First-principles data

compound  symmetry  case  expt.  theory  remark  atomic volume [Å³/atom]
V5CoSi2  No. 115  -  -  PET-OMat-S (machine-learned potential)  -  13
HfPdPb  No. 216  -  -  LDA  -  21
HfTiIr4Zn2  No. 123  P4/mmm site ordering, fraction of unlike pairs = 33%  -  PET-OMat-S (machine-learned potential)  -  15
Sr2MgTe3  No. 164  P3m1 site ordering, fraction of unlike pairs = 33%  -  HSE06  -  33
C7H10O5  No. 4  -  volume 9.03 Å³/atom (100 K, diffraction)  rVV10  -  9
Zr3As4  No. 220  -  -  SevenNet-l3i5 (machine-learned potential)  -  19
CuC2N3  No. 62  -  -  PET-OMat-S (machine-learned potential)  doubtful: it relaxed to a cell whose proportions differ from the given one's by over 8%  19
CaCuAl4Ge2  No. 166  -  -  BEEF-vdW  -  20
Rh5RuAl6  No. 65  -  -  PBEsol  -  13
CuOF  No. 12  -  -  PBEsol  -  12
NiAs-type MgTe  P63/mmc  -  MgTe (P63mc): volume 32.42 Å³/atom (diffraction)  PBEsol  -  26
Hf4Pd5In  No. 123  -  -  HSE06  -  18
CrP  I41md  -  CrP (Pnma): volume 12.47 Å³/atom (diffraction)  r2SCAN  -  12
Ta5Pb2C3  No. 166  -  -  PET-OMAD-S (machine-learned potential)  -  15
Ta4AuC2As  No. 187  biaxially strained by -0.8% in the (0001) plane  -  TM  -  14
TiIn  No. 123  -  -  PET-OMat-S (machine-learned potential)  -  19